Calculations on the Co-Pt-Ni compound CoPtNi [#44] with EAM (force field) yield a GH of 56.78 GPa and a Young's modulus (Voigt–Reuss–Hill average) of 155.9 GPa. With DFT (PBEsol), we obtain for the (11-20) surface plane of CoO2Pd delafossite (5.7 Å thick) a work function Φ of 4.68 eV. In experiments on CoO2Pd (R-3m), the work function is 7.8 eV (single crystal, (0001) face, scanning tunnelling microscopy). Calculations on a neutral missing silicon atom (next to 4 Si) in GeSi5 [#44] (Si-rich environment, 30 atoms per supercell) with r2SCAN meta-GGA (remark: doubtful: it includes the strain energy of another functional's geometry) yield an E_form of 4.17 eV. With MACE-MPA-0 (machine-learned potential), we obtain for Sn substituting for Sb in ScGe2SbTe5 [P3m1] (1 in 4) (remark: doubtful: it includes the strain energy of another functional's geometry) a substitution energy of -0.47 eV. With DFT-LDA, we obtain for SnGe [R-3m] (remark: doubtful) a density of states N(E) averaged over approximately EF ± 0.2 eV of 0.023 states/eV per atom. Calculations on GaSbTe3 [#160] with PBE+D3(BJ) yield an atomic volume of 28.6 A^3/atom. Calculations on the (110) surface plane of rock-salt magnesium monoxide (11.9 Å thick) with DFT-LDA (remark: doubtful: it includes the strain energy of another functional's geometry) yield a surface formation energy of 2.53 J/m2. Experimentally, MgO (Fm-3m) has a mean surface energy of 1.2 J/m² (approximate experimental value). Calculations on the (110) surface of rock-salt BaO [Fm-3m] (11.9 Å film) with PBE+D4 yield a calculated minimum direct energy gap of 1.804 eV. In the lab, bulk BaO (NaCl type, Fm-3m) shows a smallest direct gap of 3.98 eV (single crystal, 2 K, direct gap at X point). Calculations on a neutral missing silicon atom (site 8 of 8) in GeSi2 [#8] (Ge-rich environment, 36 atoms per supercell) with MACE-MPA-0 (machine-learned potential) yield an E_form of 2.44 eV. With DFT (PBE), we obtain for thallium bismuth diselenide [#166] an a-axis length of 4.317 angstrom, a lattice constant c of 22.91 angstrom, a crystal density of 7.697 g/cm³, an average distance from each atom to its closest neighbor of 3.068 angstrom and a min. internuclear distance of 2.990 angstrom. As measured, it has a = 4.24, c = 22.33 Å (rhombohedral). With DFT (PBEsol), we obtain for the (0001) surface plane of dhcp cobalt metal (13.9 Å thick) a magnetic moment per atom of 1.63 Bohr magnetons per atom. Calculations on a neutral Cu interstitial in BiSb5Se3Te6 [Cm] (45-atom cell, from the pure elements) with r2SCAN+D3(BJ) (remark: doubtful) yield an E_form of 1.21 eV.